Calculated properties

Compound  Symmetry  Case  Method  Remark  Result  expt.
Ge5Si3  P3m1  at 0.5 GPa  PBE0  -  calculated band gap 1.55 eV  -
TaNb$_2$V$_2$N$_5$  R3m  pressure: 8 GPa  WC  -  density of states within about 0.2 eV of the Fermi level 0.616 states/eV per atom  -
PdCs2I6  #139  +1% biaxial strain parallel to (001)  MACE-MPA-0 (machine-learned potential)  -  energy relative to the unstrained cell 0.676 meV/atom; mean in-plane stress, positive in tension 0.229 GPa  -
In$_2$GaP$_2$As  Imm2  -  PET-OMAD-S+D3(BJ) (machine-learned potential)  -  energy of formation -0.20 eV/atom  -
AlB$_2$N$_3$  Fmm2  -  DFT-LDA  -  energy of formation -1.21 eV/atom  -
BaCoCO$_2$  P4/mmm  lattice parameters set to SrCoCO$_2$ values  DFT (PBEsol)  -  density of states within about 0.2 eV of the Fermi level 0.706 states/eV per atom; spin polarisation near the Fermi level -39.91 %; largest spin moment on one atom 0.695 μB  -
W4Se7S  Cm  -1% biaxial strain in the (001) plane  PBE+D3(BJ)  -  longest distance from S to its first shell of neighbours 2.412 Å; strain normal to the (001) plane 0.315 %  -
WNbS$_2$Se$_2$  P3m1  under biaxial strain of -1.5% in the (0001) plane  optB88-vdW  -  density of states within about 0.2 eV of the Fermi level 0.463 states/eV per atom  -
Na$_2$ScTa$_2$O$_8$  P4/mmm  -  MACE-MPA-0 (machine-learned potential)  -  energy of formation -2.38 eV/atom  -
tantala (Ta$_2$O$_5$)  Pmmn  under biaxial strain of -1.5% in the (010) plane  DFT (PBE)  -  lattice constant a 3.812 Å; lattice constant b 13.28 Å; lattice constant c 3.847 Å; density 7.540 g/cm³; mean distance to the nearest neighbour 1.938 Å; shortest distance from Ta to its first shell of neighbours 1.916 Å  unstrained Ta2O5 (phase not stated): density 8.2 g/cm³ (printed as specific gravity)
AuHO$_2$  -  two-dimensional structure, -1.5% uniaxial strain along the shortest lattice vector  DFT (PBE)  -  lattice constant b 4.613 Å; height between the outermost atoms 1.149 Å; shortest distance from H to its first shell of neighbours 1.064 Å; longest distance from H to its first shell of neighbours 1.064 Å; transverse strain in the plane 0.553 %  -
zinc silicate (Zn$_2$SiO$_4$)  I-42d  under biaxial strain of +1.5% in the (001) plane  mBJ  doubtful  hole mass (harmonic mean over directions) 3.229 m_e  -
ordered MoSe$_{0.25}$Te$_{1.75}$  P3m1  ε_[1-100] = +0.5%, uniaxial  DFT (PBEsol)  -  mean electron mass 0.80 m_e  -
ordered In$_{0.5}$Ga$_{0.25}$Al$_{0.25}$N  P3m1  ε_[0001] = +2.4%, uniaxial  PBE0@PBE  -  calculated smallest direct gap 1.895 eV  -
La$_4$LuSc$_3$O$_{12}$  P-1  under uniaxial strain of +2% in the [001] direction, other dimensions fixed  HSE06 hybrid DFT  -  calculated band gap 5.86 eV  -
rocksalt lanthanum arsenide  Fm-3m  -  DFT (PBEsol)  -  volume 28.5 Å³/atom  volume 28.72 Å³/atom (diffraction)
TaVN  P4/nmm  -  DFT (PBE)  -  lattice constant a 3.070 Å; lattice constant c 7.463 Å; density 11.61 g/cm³; mean distance to the nearest neighbour 2.135 Å  -
CoAgTe$_4$  P2/m  under biaxial strain of +0.75% in the (001) plane  rev-vdW-DF2  -  volume 25.1 Å³/atom  -
Cs$_2$HgO$_2$  I4/mmm  under biaxial strain of -2% in the (001) plane  DFT (PBE)  -  energy relative to the unstrained cell 2.315 meV/atom; mean in-plane stress, positive in tension -0.531 GPa  -
HfSSe  -  two-dimensional structure  DFT-LDA  -  mean in-plane Young's modulus of the sheet 76.78 N/m  -
monoclinic NiP2  C2/c  -  WC  doubtful: the gap is so narrow that the bands may be inverted  hole mass (harmonic mean over directions) 0.114 m_e  -
ordered Ba$_{0.5}$Sr$_{0.5}$HfO$_3$  Imm2  -  DFT-LDA  -  mean electron mass 0.57 m_e  -
cubic perovskite RbMgF3  Pm-3m  -  r2SCAN meta-GGA  -  density 4.167 g/cm³; mean distance to the nearest neighbour 2.193 Å; lattice constant a 4.051 Å; mean distance from the Rb site to its 12 nearest neighbours 2.864 Å  -
Pb$_3$HfSn$_2$O$_9$  Cmmm  -  DFT (PBEsol)  -  volume 13.7 Å³/atom  -
In$_4$NAs$_3$  Pmm2  under biaxial strain of +2% in the (010) plane  DFT (PBE)  doubtful: the average over energy may be far from the value at the Fermi level itself, and can even change the other way  density of states within about 0.2 eV of the Fermi level 0.049 states/eV per atom  -
KCdI$_3$  Pm-3m  pressure: 2 GPa  r2SCAN meta-GGA  -  lattice constant a 5.794 Å; density 4.544 g/cm³; mean distance to the nearest neighbour 3.137 Å; shortest distance from Cd to its first shell of neighbours 2.897 Å; longest distance from Cd to its first shell of neighbours 2.897 Å; change in volume -7.277 %  -
Mn$_3$Se$_2$Te  P3m1  -  DFT (PBE)  doubtful: it includes the strain energy of another functional's geometry  energy of formation -0.07 eV/atom  -
WPtS$_4$  P-6m2  -  rev-vdW-DF2  -  volume 18.7 Å³/atom  -
Ga2NP  P3m1  -2% biaxial strain in the (0001) plane  DFT (PBE)  -  density of states within about 0.2 eV of the Fermi level 0.092 states/eV per atom; energy relative to the unstrained cell 9.077 meV/atom; mean in-plane stress, positive in tension -4.571 GPa  -
HgZnO2  Cmmm  +3.6% uniaxial strain along [100]  DFT-LDA  -  volume 14.8 Å³/atom  -
hexagonal tungsten carbide  -  -  DFT (PBE)  -  energy of formation -0.22 eV/atom  formation enthalpy -37.7 kJ/mol (298 K)
MnAl2O4 spinel  Fd-3m  -  DFT (PBEsol)  not the ground state  volume 9.9 Å³/atom  -